Computed values

| crystal | symmetry | system | measured | theory | remark | result |
|---|---|---|---|---|---|---|
| trigonal ordered Hf1.5Ti1.5C2 | P3m1 | pressurized to 12 GPa | - | r2SCAN | - | atomic volume 13 Å³ per atom |
| tetragonal ordered Hf0.5Ti0.5O2 | P4/nbm | P4/nbm symmetry prior to optimization | - | GW (G0W0@PBE) | - | computed min. direct gap 4.838 eV |
| monoclinic S3 Se5 Ta3 W1 | Pm | - | - | LDA | - | DOS near EF (about ±0.4 eV) 0.513 states/eV per atom |
| Zn2SnSiO6 | R3 | +2.25% shear strain between [0001] and [1-100] | - | CHGNet 0.3.0 (machine-learned potential) | - | E_strained − E_unstrained 1.007 meV/atom; shear stress 1.410 GPa |
| TiVO4 | P21/c | - | - | PBE | - | lattice constant a 5.458 angstrom; length of lattice vector b 4.614 angstrom; lattice parameter c 5.455 angstrom; mass density 4.359 g/cm3; avg. NN distance rNN 1.925 angstrom; β (conventional cell) 115.4 ° |
| hexagonal lanthanum aluminum oxide (LaAlO3) | P63/mmc | - | LaAlO3 (phase not stated): band gap = 5.8 eV | HSE06@PBE | - | computed bandgap energy 4.9 eV |
| rhombohedral Bi1 O3 Sc1 | R3c | - | Bi1 O3 Sc1 (C2): volume = 13.73 Å³/atom (diffraction) | PBEsol | - | atomic volume 13 Å³ per atom |
| face-centered cubic palladium | - | - | volume = 14.75 Å³/atom (diffraction) | SCAN | - | atomic volume 15 Å³ per atom |
| GdRhPdSi2 | P4/nmm | - | - | PBE+U | - | largest atomic spin magnetic moment 6.910 μB |
| tetragonal O6 Pb1 Sr1 Ti2 | P4/mmm | (001) in-plane biaxial strain of -2.4% | - | PBE | - | perpendicular strain ε⊥ along the (001) normal 1.933 % |
| tetragonal ordered Al0.5Ga0.5Sb | P-4m2 | - | - | PET-OMAD-S (machine-learned potential) | - | atomic volume 29 Å³ per atom |
| tetragonal Ag1 Cl6 Rb2 Sc1 | P4/mmm | under uniaxial strain of +3% in the [110] direction | - | PBEsol | - | lattice constant a 7.443 angstrom; lattice parameter c 4.997 angstrom; mass density 3.220 g/cm3; avg. NN distance rNN 2.691 angstrom; smallest first-neighbour distance of rubidium 3.601 angstrom; longest Rb bond length in the first coordination shell 3.722 angstrom |
| monoclinic ordered Ga1.5Al0.5BN3 | Cm | pressurized to 10 GPa | - | r2SCAN | - | longest Al bond length in the first coordination shell 1.863 angstrom; volume change -3.957 % |
| ZrO2 | P42/nmc | -0.5% uniaxial strain along [001] | - | PBEsol | doubtful | hole conductivity effective mass (directional harmonic mean) 1.642 m₀ |
| tetragonal Co1 Cu1 O6 Sr2 | P4/mmm | under uniaxial strain of +2% in the [100] direction | - | PBEsol | - | DOS near EF (about ±0.2 eV) 0.633 states/eV per atom; spin polarisation in the vicinity of the Fermi level -61.66 %; largest atomic spin magnetic moment 1.857 μB; E_strained − E_unstrained 1.720 meV/atom; longitudinal stress in uniaxial tension (+) or compression (−) 2.779 GPa |
| cubic barium hydride fluoride (BaHF) | F-43m | - | - | HSE06@PBE | - | computed min. direct gap 4.929 eV |
| monoclinic Li3 O6 Sb1 V2 | C2/m | - | - | r2SCAN | - | largest atomic spin magnetic moment 1.988 μB |
| hexagonal ordered Si0.5Sn0.5 | P63mc | - | - | GFN1-xTB (tight binding) | - | atomic volume 28 Å³ per atom |
| triclinic ordered MgSi0.25Ge0.75N2 | P1 | - | - | mBJ | - | me* 0.35 m₀ |
| CrGaBr6 | - | sheet | - | HSE06 | - | computed bandgap energy 3.4 eV |
| SnVGe2 | P-4m2 | - | - | LDA | - | DOS near EF (about ±0.2 eV) 0.795 states/eV per atom; Fermi velocity averaged over the Fermi surface 2.360 10⁵ m/s; spin polarisation in the vicinity of the Fermi level 62.52 %; largest atomic spin magnetic moment 0.737 μB |
| FeB-type LaCu | - | - | - | PBEsol | - | formation energy from the elements -0.1 eV/atom |
| cubic barium titanium oxide | - | +1.2% [001]/[110] shear strain | - | PBEsol | - | E_strained − E_unstrained 0.595 meV/atom; shear stress 1.514 GPa |
| monoclinic chromium diiodide (CrI2) | P21 | (010) in-plane biaxial strain of +1.5% | - | HSE06 | - | computed bandgap energy 2.3 eV |
| cubic BZO | - | optimized at 8 GPa from an Amm2 starting geometry | - | PBEsol | - | enthalpy relative to the Pm-3m phase 0.00 meV/atom |
| WOSe | P-6m2 | -3% uniaxial strain along [0001] | - | rev-vdW-DF2 | - | atomic volume 15 Å³ per atom |
| smithsonite (zinc carbonate) | - | under uniaxial strain of -1.2% in the [0001] direction | - | HSE06@PBE | - | computed min. direct gap 6.887 eV |
| rhombohedral ordered Sn0.4Si0.6 | R-3m | - | - | PBEsol | - | mass density 4.226 g/cm3; avg. NN distance rNN 2.500 angstrom; lattice constant a 4.130 angstrom; lattice parameter c 51.36 angstrom; mean distance between the tin site and the 4 closest atoms 2.623 angstrom |
| rhombohedral Al1 Fe1 La2 O6 | R-3 | (0001) in-plane biaxial strain of +1.6% | - | PBEsol | doubtful: the cells may be in different spin or electronic states, so their differences needn't come from the stated change | magnetization M 0.3 μB per atom |
| wurtzite silicon carbide | - | under uniaxial strain of +1.2% in the [1-100] direction | unstrained SiC (P63mc): volume = 10.34 Å³/atom (diffraction) | EDIP (force field) | - | atomic volume 10 Å³ per atom |
| monoclinic Mo2 N4 Nb1 Ti1 | Cm | pressurized to 4.5 GPa | - | PBEsol | - | longest N bond length in the first coordination shell 2.261 angstrom; volume change -1.367 % |
| monoclinic Mn1 S3 V1 | C2 | in the MnPS3 lattice | - | LDA | - | magnetization M 0.0 μB per atom |